First-principles data

We ran a Pourbaix diagram (r2SCAN, with tabulated energies of ions and oxides) on Nb4O13Pb3 (R3m, rhombohedral) and found that its largest share of its atoms other than O and H that dissolve or leave as gas from pH 5 to 9 and from 0.6 to 1 V is 14 %, its volume of the solids with oxygen that it turns into where it is least stable from pH 5 to 9 and from 0.6 to 1 V, over its own is 0.8, its largest driving force to decompose in water from pH 5 to 9 and from 0.6 to 1 V is 0.02 eV per atom and its log10 of its highest solubility in mol/kg from pH 5 to 9 and from 0.6 to 1 V is -1.3. We ran a Pourbaix diagram (r2SCAN, with tabulated energies of ions and oxides) on cadmium osmate (Cd2Os2O7) (Fd-3m, cubic) and found that its largest share of its atoms other than O and H that dissolve or leave as gas from pH 5 to 9 and from 0.6 to 1 V is 100 %, its volume of the solids with oxygen that it turns into where it is least stable from pH 5 to 9 and from 0.6 to 1 V, over its own is 0.0, its largest driving force to decompose in water from pH 5 to 9 and from 0.6 to 1 V is 0.12 eV per atom and its log10 of its highest solubility in mol/kg from pH 5 to 9 and from 0.6 to 1 V is 0.00. We ran a Pourbaix diagram (r2SCAN, with tabulated energies of ions and oxides) on SrZn2 (Imma, orthorhombic) and found that its largest share of its atoms other than O and H that dissolve or leave as gas from pH 5 to 9 and from 0.6 to 1 V is 100 %, its volume of the solids with oxygen that it turns into where it is least stable from pH 5 to 9 and from 0.6 to 1 V, over its own is 0.0, its largest driving force to decompose in water from pH 5 to 9 and from 0.6 to 1 V is 4.48 eV per atom and its log10 of its highest solubility in mol/kg from pH 5 to 9 and from 0.6 to 1 V is 0.00. When SrF2 (Pnma) is calculated with a Pourbaix diagram (r2SCAN, with tabulated energies of ions and oxides), the largest share of its atoms other than O and H that dissolve or leave as gas from pH 5 to 9 and from 0.6 to 1 V is 100 %, the volume of the solids with oxygen that it turns into where it is least stable from pH 5 to 9 and from 0.6 to 1 V, over its own is 0.0, the largest driving force to decompose in water from pH 5 to 9 and from 0.6 to 1 V is 0.21 eV per atom and the log10 of its highest solubility in mol/kg from pH 5 to 9 and from 0.6 to 1 V is -2.5.